Compound; Symmetry; System; Method; Remark; Result; measured
W3MoS8; Imm2; -; PBE+D3(BJ); -; first-shell W bond distance (max.) 2.407 angstrom; -
In6TeS5; -; sheet, +0.75% uniaxial strain along a shortest lattice vector; DFT-PBEsol; doubtful; hole conductivity effective mass (directional harmonic mean) 2.751 m_e; -
NbMo; R-3m; -; TPSS; doubtful: it includes the strain energy of another functional's geometry; total energy with respect to the P2/m structure 351.4 meV/atom; -
SnSiGeO6; P2; -; TPSS; doubtful: it includes the strain energy of another functional's geometry; heat of formation -1.9 eV atom⁻¹; -
NaLiP2Se4; No. 8; constrained to the NaLiAs2Se4 lattice; PBEsol+D3; -; hole conductivity effective mass (directional harmonic mean) 0.150 m_e; -
hollandite RbRu4O8; -; (001)-plane biaxial strain: +1.2%; DFT-PBEsol; -; computed energy gap 0.0 eV; -
BaTaO3; Pm-3m; -; DFT-PBE; -; heat of formation -2.9 eV atom⁻¹; -
NbOSe; -; sheet; DFT-PBE; -; electronic density of states near the Fermi level (within about 0.2 eV) 1.215 states/eV per atom; -
Mn2SiWO7; No. 8; -; PET-OMat-S (machine-learned potential); without LO-TO splitting; maximum zone-center phonon frequency (no LO-TO splitting) 975 1/cm; -
InAlPSb; No. 160; -; MACE-MPA-0+D3(BJ) (machine-learned potential); without LO-TO splitting; maximum zone-center phonon frequency (no LO-TO splitting) 428 1/cm; -
Zr3VB4; Pm; -; PET-OMat-S (machine-learned potential); -; bulk modulus B0 179 GPa; -
cubic Ag2O; Pn-3m; -; r2SCAN+D3(BJ); -; atomic volume 18 Å^3/atom; volume 17.50 Å³/atom (diffraction)
ordered ZrSe0.5Te1.5; No. 156; -; PBE+D3(BJ); doubtful; electronic density of states near the Fermi level (within about 0.2 eV) 0.316 states/eV per atom; -
MnCoAs; No. 129; (001)-plane biaxial strain: -1%; DFT-PBEsol; -; atomic volume 12 Å^3/atom; -
Ta7WC6Si2; No. 8; +0.8% [001] uniaxial strain; DFT-PBE; -; atomic volume 13 Å^3/atom; -
CoNi3Si8; No. 221; (001)-plane biaxial strain: -0.75%; DFT-PBEsol; doubtful; electronic density of states near the Fermi level (within about 0.4 eV) 0.168 states/eV per atom; -
Ni3Zn; No. 221; -; DFT-PBEsol; -; bulk modulus B0 200 GPa; -
InAsS4; -; sheet, +4% biaxial strain in its plane; revPBE; -; computed energy gap 0.0 eV; -
ZnFe2Se4; Fd-3m; -; WC; not the ground state; "electronic density of states near the Fermi level (within about 0.4 eV) 0.931 states/eV per atom; spin polarization ratio near the Fermi energy -70.76 %; maximum site-projected spin moment 1.020 μB"; -
GeSe2 (germanium diselenide); -; ultrathin sheet, constrained to the GeS2 lattice; PBE+SOC; -; E_vac − E_CBM 3.9 eV; -
CoAgCu; No. 44; -; DFT-r2SCAN; doubtful: it includes the strain energy of another functional's geometry; heat of formation 0.3 eV atom⁻¹; -
Sr2TiIrO6; P4/mbm; -; DFT-r2SCAN; doubtful: it includes the strain energy of another functional's geometry; energy relative to the ordered I4/m structure 12.00 meV/atom; -
body-centered cubic gold; -; -; DFT-PBE; -; atomic volume 18 Å^3/atom; Au (Fm-3m): volume 16.88 Å³/atom (293 K, diffraction)
ordered Ga0.625Al0.375N; No. 8; -; DFT-PBEsol; -; atomic volume 11 Å^3/atom; -